r²SCAN predicts that Fe replacing Ir (FeIr) (site 5 of 5) in Ir7 Nb5 (Pmm2, orthorhombic) (1 out of 14) has a D(E) averaged from about 0.4 eV below to about 0.4 eV above E<sub>F</sub> of 0.790 states/eV per atom, a spin polarisation near the Fermi level of -1.57 %, a cell spin magnetic moment of 2.698 μ_B and a highest spin magnetic moment among all atomic sites of 2.839 μ_B. HISS gives Cd1 K1 Sn1 Te4 Tl1 (010) (I222, orthorhombic) (16.8 Å slab) (remark: doubtful: it includes the strain energy of another functional's geometry) an E<sub>surf</sub> of 0.15 J m⁻². r²SCAN gives the (100) surface of In4GaAsSb4 (Imm2) (9.0 Å film) an ionization potential of 4.77 eV. HISS gives I1 Li2 O6 Y1 (11-20) (R-3, rhombohedral) (7.7 Å slab) a calculated minimum direct band gap of 3.385 eV. GGA-PBEsol predicts that lanthanum iron oxide (Pnma, orthorhombic) has a D(E) averaged from about 0.4 eV below to about 0.4 eV above E<sub>F</sub> of 0.558 states/eV per atom, a spin polarisation near the Fermi level of -63.10 % and a highest spin magnetic moment among all atomic sites of 2.413 μ_B. As measured, it has an ordered moment of 4.6 μB (orthorhombic perovskite, for Fe). PET-OMat-S (machine-learned potential) predicts that Y replacing Ti (YTi) in Co1 Si1 Ti1 (P31m, trigonal) (1 out of 9) has a substitutional energy of 1.15 eV. r2SCAN+rVV10 gives the (110) surface of MoCoGa (F-43m) (7.9 Å film) a workfunction of 4.54 eV. HSE06 gives Ti replacing Mo (TiMo) (14-fold site) in Al3 Mo5 (C2/c, monoclinic) (1 out of 20) a D(E) averaged from about 0.4 eV below to about 0.4 eV above E<sub>F</sub> of 0.385 states/eV per atom. HSE06 predicts that C2 N2 Ta3 W1 (Pmm2, orthorhombic) has a D(E) averaged from about 0.4 eV below to about 0.4 eV above E<sub>F</sub> of 0.301 states/eV per atom. WC predicts that Be1 Cd1 Se2 (100) (Pmn2<sub>1</sub>, orthorhombic) (7.8 Å slab) has an electron affinity χ of 3.75 eV. SOGGA predicts that the (110) surface of Sr4ZnIn3 (P4/mmm) (13.9 Å film) (remark: doubtful: it includes the strain energy of another functional's geometry) has an E<sub>surf</sub> of 0.61 J m⁻². MVS predicts that SmNbO4 (C2/c) has a highest spin magnetic moment among all atomic sites of 4.857 μ_B.